{"compound": "Al2Ge4O11", "space_group": "P-1", "method": "MACE-MPA-0+D3(BJ) (machine-learned potential)", "remark": "without LO-TO splitting", "highest phonon wavenumber at q = 0 (without LO–TO splitting) [cm^-1]": 1026}
{"compound": "CaLaBi2O6", "space_group": "Fm-3m", "method": "PBE", "remark": "without LO-TO splitting", "highest phonon wavenumber at q = 0 (without LO–TO splitting) [cm^-1]": 586}
{"compound": "zinc-blende InAs", "space_group": "F-43m", "system": "+1.5% biaxial strain in the (110) plane", "method": "GFN1-xTB (tight binding)", "remark": "without LO-TO splitting", "highest phonon wavenumber at q = 0 (without LO–TO splitting) [cm^-1]": 223, "experiment": "unstrained InAs (F-43m): highest zone-centre phonon 221.8 cm⁻¹ (polycrystal, 295 K, micro-Raman)"}
{"compound": "ordered Cd0.5Zn0.5Se", "space_group": "P3m1", "system": "+0.5% (0001) biaxial strain", "method": "Stillinger-Weber (force field)", "remark": "without LO-TO splitting", "highest phonon wavenumber at q = 0 (without LO–TO splitting) [cm^-1]": 316}